{"formula": "InB₅N₃P₃", "sg": "Amm2, No. 38", "xc": "r²SCAN+D3(BJ)", "ρ_calc [g/cc]": 3.102, "average nearest-neighbor distance ⟨dNN⟩ [Å]": 1.641, "unit-cell edge length a [Å]": 6.682, "lattice constant b [Å]": 9.151, "lattice constant c [Å]": 5.319, "In-site bond distance averaged over the first neighbor shell [Å]": 1.957}
{"formula": "InBPSb", "sg": "P3m1, No. 156", "xc": "DFT-PBE", "ρ_calc [g/cc]": 5.556, "average nearest-neighbor distance ⟨dNN⟩ [Å]": 2.501, "unit-cell edge length a [Å]": 3.281, "lattice constant c [Å]": 26.78, "average of the 4 shortest interatomic distances from the B site [Å]": 2.050}
{"formula": "Hf₄CoIr₃Sb₄", "sg": "P-43m, No. 215", "xc": "DFT-PBEsol", "ρ_calc [g/cc]": 12.79, "average nearest-neighbor distance ⟨dNN⟩ [Å]": 2.648, "unit-cell edge length a [Å]": 6.201, "average of the 10 shortest interatomic distances from the Hf site [Å]": 2.935}
{"formula": "ZnTe", "sg": "P6₃mc, No. 186", "case": "started as P63mc (form 2)", "measured": "ZnTe (F-43m): density = 5.7 g/cm³ (300 K)", "xc": "DFT-PBEsol", "ρ_calc [g/cc]": 5.725, "average nearest-neighbor distance ⟨dNN⟩ [Å]": 2.627, "unit-cell edge length a [Å]": 4.288, "lattice constant c [Å]": 14.06, "smallest separation between any zinc atom and another atom [Å]": 2.624}
{"formula": "chalcopyrite CuGaTe₂", "sg": "I-42d, No. 122", "measured": "density = 5.99 g/cm³ (chalcopyrite), a = 6.013, c = 11.93 Å (chalcopyrite, 298 K)", "xc": "DFT-PBE", "ρ_calc [g/cc]": 5.693, "average nearest-neighbor distance ⟨dNN⟩ [Å]": 2.619, "unit-cell edge length a [Å]": 6.102, "lattice constant c [Å]": 12.18, "average of the 4 shortest interatomic distances from the Ga site [Å]": 2.683}
{"formula": "B2 MgSc", "sg": "Pm-3m, No. 221", "case": "-1% uniaxial strain along [110]", "xc": "DFT-r2SCAN", "ρ_calc [g/cc]": 2.480, "average nearest-neighbor distance ⟨dNN⟩ [Å]": 3.105, "shortest Sc–neighbor distance in the first coordination shell [Å]": 3.105, "distance from Sc to its farthest first-shell neighbor [Å]": 3.118, "average lateral strain [%]": 0.279}
{"formula": "Co", "sg": "Fm-3m", "measured": "density = 8.8 g/cm³ (fcc, 298 K)", "xc": "DFT-PBEsol", "remark": "doubtful", "ρ_calc [g/cc]": 9.427}
{"formula": "TiMoNi₂Si₄", "sg": "P2/m, No. 10", "xc": "DFT-PBE", "ρ_calc [g/cc]": 5.791, "average nearest-neighbor distance ⟨dNN⟩ [Å]": 2.415, "unit-cell edge length a [Å]": 4.532, "lattice constant b [Å]": 3.405, "lattice constant c [Å]": 6.940, "conventional-cell β [deg]": 90.32}
{"formula": "LuNbO4", "sg": "P2/c", "xc": "DFT-PBEsol", "ρ_calc [g/cc]": 7.870, "average nearest-neighbor distance ⟨dNN⟩ [Å]": 1.960, "unit-cell edge length a [Å]": 5.044, "lattice constant b [Å]": 5.337, "lattice constant c [Å]": 5.229, "conventional-cell β [deg]": 95.77}
{"formula": "PdAg₃Sn₄", "sg": "P2/m, No. 10", "xc": "DFT-PBEsol", "ρ_calc [g/cc]": 8.683, "average nearest-neighbor distance ⟨dNN⟩ [Å]": 2.750, "unit-cell edge length a [Å]": 5.545, "lattice constant b [Å]": 4.234, "lattice constant c [Å]": 7.371, "conventional-cell β [deg]": 90.06}
{"formula": "BaTaAsO₂", "sg": "P4/mmm, No. 123", "xc": "DFT-r2SCAN", "ρ_calc [g/cc]": 7.853, "average nearest-neighbor distance ⟨dNN⟩ [Å]": 2.365, "unit-cell edge length a [Å]": 4.204, "lattice constant c [Å]": 5.086, "average of the 2 shortest interatomic distances from the As site [Å]": 2.543}
{"formula": "Pb2HfTaO6", "sg": "P4/mmm", "xc": "DFT-PBEsol", "ρ_calc [g/cc]": 10.66, "average nearest-neighbor distance ⟨dNN⟩ [Å]": 2.188, "unit-cell edge length a [Å]": 4.077, "lattice constant c [Å]": 8.151, "average of the 6 shortest interatomic distances from the Ta site [Å]": 2.023}
{"formula": "SnSe2", "sg": "P63/mmc", "measured": "SnSe2 (trigonal, P-3m1): density = 6.01 g/cm³", "xc": "PBE+D3(BJ)", "ρ_calc [g/cc]": 6.266, "average nearest-neighbor distance ⟨dNN⟩ [Å]": 2.814, "unit-cell edge length a [Å]": 3.834, "lattice constant c [Å]": 11.52, "smallest separation between any tin atom and another atom [Å]": 2.814}
{"formula": "Cu3Au-type SnNi₃", "measured": "a = 3.734 Å (single crystal, single-crystal X-ray diffraction)", "xc": "DFT-PBE", "ρ_calc [g/cc]": 9.397, "average nearest-neighbor distance ⟨dNN⟩ [Å]": 2.641, "unit-cell edge length a [Å]": 3.735, "average of the 12 shortest interatomic distances from the Sn site [Å]": 2.641}
{"formula": "Pb5HgTe6", "sg": "P-6m2", "xc": "DFT-PBE", "ρ_calc [g/cc]": 6.538, "average nearest-neighbor distance ⟨dNN⟩ [Å]": 3.151, "unit-cell edge length a [Å]": 5.496, "lattice constant c [Å]": 19.44, "average of the 4 shortest interatomic distances from the Pb site [Å]": 3.188}
{"formula": "TiPtS₄", "sg": "P-3m1, No. 164", "xc": "PBE+D3(BJ)", "ρ_calc [g/cc]": 5.647, "average nearest-neighbor distance ⟨dNN⟩ [Å]": 2.406, "unit-cell edge length a [Å]": 3.477, "lattice constant c [Å]": 10.43, "average of the 6 shortest interatomic distances from the Ti site [Å]": 2.438}
{"formula": "TaAgCo₂", "sg": "P4/mmm, No. 123", "xc": "DFT-PBEsol", "ρ_calc [g/cc]": 12.89, "average nearest-neighbor distance ⟨dNN⟩ [Å]": 2.591, "unit-cell edge length a [Å]": 3.956, "lattice constant c [Å]": 3.347, "average of the 12 shortest interatomic distances from the Ag site [Å]": 2.660}
{"formula": "Ta₆RhPt", "sg": "P4/mmm, No. 123", "xc": "DFT-r2SCAN", "ρ_calc [g/cc]": 16.71, "average nearest-neighbor distance ⟨dNN⟩ [Å]": 2.767, "unit-cell edge length a [Å]": 3.913, "lattice constant c [Å]": 8.985, "average of the 12 shortest interatomic distances from the Ta site [Å]": 2.908}
{"formula": "BaNbS3", "sg": "P63/mmc", "xc": "DFT-PBEsol", "ρ_calc [g/cc]": 4.848, "average nearest-neighbor distance ⟨dNN⟩ [Å]": 2.656, "unit-cell edge length a [Å]": 6.766, "lattice constant c [Å]": 5.640, "average of the 6 shortest interatomic distances from the Nb site [Å]": 2.475}
{"formula": "InAg₇O₄", "sg": "C2/m, No. 12", "xc": "DFT-PBE", "ρ_calc [g/cc]": 6.702, "average nearest-neighbor distance ⟨dNN⟩ [Å]": 2.111, "unit-cell edge length a [Å]": 7.194, "lattice constant b [Å]": 6.699, "lattice constant c [Å]": 9.717, "conventional-cell β [deg]": 98.84}
{"formula": "SrBr₂", "sg": "P4₂/mnm, No. 136", "measured": "SrBr2 (P4/n): density = 4216 kg/m³ (297 K)", "xc": "DFT-r2SCAN", "ρ_calc [g/cc]": 3.480, "average nearest-neighbor distance ⟨dNN⟩ [Å]": 3.053, "unit-cell edge length a [Å]": 7.111, "lattice constant c [Å]": 4.670, "average of the 6 shortest interatomic distances from the Sr site [Å]": 3.057}
{"formula": "Cs₂AgScCl₆", "sg": "Fm-3m, No. 225", "measured": "a = 10.452 Å (elpasolite (cubic K2NaAlF6 type), powder X-ray diffraction)", "xc": "DFT-PBE", "ρ_calc [g/cc]": 3.530, "average nearest-neighbor distance ⟨dNN⟩ [Å]": 2.786, "unit-cell edge length a [Å]": 10.59, "average of the 6 shortest interatomic distances from the Sc site [Å]": 2.511}
{"formula": "CaTiAsBr", "sg": "Pmm2, No. 25", "xc": "DFT-PBEsol", "ρ_calc [g/cc]": 4.491, "average nearest-neighbor distance ⟨dNN⟩ [Å]": 2.677, "unit-cell edge length a [Å]": 4.172, "lattice constant b [Å]": 5.346, "lattice constant c [Å]": 4.025, "average of the 4 shortest interatomic distances from the Br site [Å]": 2.707}
{"formula": "SrTiO₃", "sg": "P4/mbm, No. 127", "measured": "SrTiO3 (cubic, Pm-3m): density = 5.1 g/cm³ (298 K)", "xc": "DFT-PBEsol", "ρ_calc [g/cc]": 5.166, "average nearest-neighbor distance ⟨dNN⟩ [Å]": 2.105, "unit-cell edge length a [Å]": 5.505, "lattice constant c [Å]": 3.893, "average of the 6 shortest interatomic distances from the Ti site [Å]": 1.946}
{"formula": "BaPbTi₂O₆", "sg": "R3m, No. 160", "xc": "DFT-PBEsol", "ρ_calc [g/cc]": 7.130, "average nearest-neighbor distance ⟨dNN⟩ [Å]": 2.026, "unit-cell edge length a [Å]": 5.597, "lattice constant c [Å]": 13.81, "average of the 12 shortest interatomic distances from the Pb site [Å]": 2.815}
{"formula": "Mo₆GaAs", "sg": "Pm-3, No. 200", "case": "-2% biaxial strain in the (001) plane", "xc": "DFT-PBE", "ρ_calc [g/cc]": 10.06, "average nearest-neighbor distance ⟨dNN⟩ [Å]": 2.522, "shortest Mo–neighbor distance in the first coordination shell [Å]": 2.425, "distance from Mo to its farthest first-shell neighbor [Å]": 3.049, "out-of-plane strain normal to (001) [%]": 1.484}
{"formula": "TaSbS₅", "sg": "I4mm, No. 107", "xc": "DFT-PBE", "ρ_calc [g/cc]": 3.174, "average nearest-neighbor distance ⟨dNN⟩ [Å]": 2.359, "unit-cell edge length a [Å]": 6.722, "lattice constant c [Å]": 10.72, "average of the 2 shortest interatomic distances from the S site [Å]": 2.490}
{"formula": "HfFe₂C", "sg": "Fm-3m, No. 225", "xc": "DFT-PBEsol", "ρ_calc [g/cc]": 11.65, "average nearest-neighbor distance ⟨dNN⟩ [Å]": 2.410, "unit-cell edge length a [Å]": 5.565, "average of the 8 shortest interatomic distances from the Hf site [Å]": 2.410}
{"formula": "Be₄TeSe₃", "sg": "P-43m, No. 215", "xc": "DFT-PBEsol", "ρ_calc [g/cc]": 4.573, "average nearest-neighbor distance ⟨dNN⟩ [Å]": 2.263, "unit-cell edge length a [Å]": 5.259, "average of the 4 shortest interatomic distances from the Be site [Å]": 2.279}
{"formula": "PbSc4Te7", "sg": "P-3m1", "xc": "rev-vdW-DF2", "ρ_calc [g/cc]": 5.789, "average nearest-neighbor distance ⟨dNN⟩ [Å]": 2.925, "unit-cell edge length a [Å]": 4.184, "lattice constant c [Å]": 24.23, "average of the 6 shortest interatomic distances from the Pb site [Å]": 3.208}
{"formula": "WTeMoO₉", "sg": "P-3m1, No. 164", "case": "P-3m1 order with 0% unlike pairs", "xc": "DFT-PBEsol", "ρ_calc [g/cc]": 5.646, "average nearest-neighbor distance ⟨dNN⟩ [Å]": 1.889, "unit-cell edge length a [Å]": 5.349, "lattice constant c [Å]": 13.09}
{"formula": "MnPtNi₆", "sg": "P4/mmm, No. 123", "xc": "DFT-PBE", "ρ_calc [g/cc]": 10.56, "average nearest-neighbor distance ⟨dNN⟩ [Å]": 2.535, "unit-cell edge length a [Å]": 5.116, "lattice constant c [Å]": 3.619, "average of the 12 shortest interatomic distances from the Pt site [Å]": 2.572}